Computed values

Measurements on Bi1 Cs1 Ge1 S4 (monoclinic) find a band gap of 2.28 eV.
Task: estimate the HSEsol result for Bi1 Cs1 Ge1 S4 (P2_1/c, no. 14).
Answer: computed VBM–CBM gap 2.6 eV

Task: estimate the vdW-DF-cx result for Cr2 O4 Si1 (Fddd, no. 70).
Answer: enthalpy of formation -2.0 eV atom⁻¹

As measured, Ag1 Te2 Tl1 (I-4m2) has a volume of 29.23 Å³/atom (diffraction).
Q: What does HSE give for Ag1 Te2 Tl1 (I-4m2, no. 119)?
A: The cell volume per atom is 29 Å^3/atom.

Task: estimate the optB88-vdW result for perovskite KMgF3 (Pm-3m).
Answer: enthalpy of formation -3.6 eV atom⁻¹

In experiments on Li3N (P6/mmm), a = 3.651, c = 3.872 Å (alpha, hexagonal, 300 K, powder XRD).
Task: estimate the GGA-PBEsol result for α-Li3N.
Answer: lattice parameter a 3.609 Å and cell length c 3.848 Å

Experimentally, YAg (Pm-3m) has a volume of 23.52 Å³/atom (diffraction).
Q: What does r²SCAN give for CsCl-type YAg?
A: The cell volume per atom is 24 Å^3/atom.

In experiments on F2 S3 Sn1 Sr2 (orthorhombic), the band gap is 3.06 eV.
Q: What does r2SCAN with independent particles and HSE06's gap, where absorption reaches 1 per μm give for F2 S3 Sn1 Sr2 (Pnma, no. 62) (on the r2SCAN structure)?
A: The computed optical band gap energy is 3.24 eV.

Q: What does revPBE+D3 give for GdRh2Si2 (I4/mmm)?
A: The cell volume per atom is 16 Å^3/atom.

Task: estimate the GGA-PBE result for HgCdSBr (Cmmm).
Answer: cell volume per atom 29 Å^3/atom

Measurements on Cs2 Ge3 Mg1 Se8 (P212121) find a band gap of 2.04 eV (orthorhombic).
Q: What does PBE0 give for Cs2 Ge3 Mg1 Se8 (P2_12_12_1, no. 19) (on the r2SCAN+rVV10 structure)?
A: The computed VBM–CBM gap is 3.2 eV.

Q: What does r²SCAN give for Cu1 Rb1 Se3 Zr1 (Cmcm, no. 63)?
A: The binding energy per atom relative to free atoms is 4.32 eV atom⁻¹.

Task: estimate the PBE+D3 result for double perovskite Ba2EuSbO6.
Answer: magnetic moment 0.6 μB per atom

Q: What does HSEsol give for sylvanite (AgAuTe4)?
A: The enthalpy of formation is -0.1 eV atom⁻¹.

When CuCrO2 (R-3m) is measured, the smallest direct gap is 3.24 eV (powder, 295 K, diffuse reflectance).
Task: estimate the vdW-DF-cx result for 3R-CuCrO2.
Answer: computed Eg^dir 1.50 eV

Q: What does HSEsol give for tetragonal BiOCl (P4/nmm) (remark: the highest of several in any direction)?
A: The LO(Γ) frequency is 562 1/cm.

Measurements on GdNi (Cmcm) find an ordered moment of 0.12 μB (for Ni, roughly, spin and orbital parts together, opposite to the Gd moments, at 25 K, by x-ray magnetic circular dichroism, on a polycrystal).
Q: What does r²SCAN give for GdNi (Cmcm)?
A: The local spin moment on Gd is 7.16 μB and the local spin moment on Ni is 0.17 μB.